Computed values

When InP (F-43m) is measured, the volume is 25.27 Å³/atom (diffraction). According to GFN1-xTB (tight binding), rock-salt InP in Fm-3m has a volume of 20.1 Å³/atom.
According to optB88-vdW, CsCaP in P4/nmm ((001) in-plane biaxial strain of +0.5%) has an energy relative to the unstrained cell of 0.274 meV/atom and a mean in-plane stress, positive in tension of 0.242 GPa.